Simulation summary

LuAg2Zn [Fm-3m] by DFT-r2SCAN => volume 19 Å³/atom
orthorhombic TiNiSi [Pnma], (201) surface, no spin by DFT-r2SCAN => surface energy 2.6 J/m2
RbCaSb [P4/nmm] by DFT-HSE06 => volume 41 Å³/atom
BGaO4Sr [R3] by DFT-HSE06 => volume 12 Å³/atom [measured: BGaO4Sr (Pccn): volume = 14.18 Å³/atom (diffraction)]
I6Rb2Tc [Fm-3m] by r2SCAN+rVV10 => density 4.80 g/cm³, energy above competing phases -53 meV/atom, cohesive energy 2.82 eV/atom
lithium orthothiostannate [I41/amd] by DFT-r2SCAN => magnetic moment 0.0 μB/atom
CsP2N3F2 [P31m] by DFT-r2SCAN => bulk modulus 38 GPa
IrLi2Si3 [P63/mmc] by DFT-PBE => formation energy -0.5 eV/atom
aluminum fluoride [Im-3] by DFT-r2SCAN => magnetic moment 0.0 μB/atom
K2GeTeO6 [R3] by r2SCAN+rVV10 => volume 14 Å³/atom
NaAuBi [P4/nmm] by DFT-r2SCAN => magnetic moment 0.0 μB/atom
KCuFe2S4 [P2] by DFT-r2SCAN => density 2.98 g/cm³, cohesive energy 4.01 eV/atom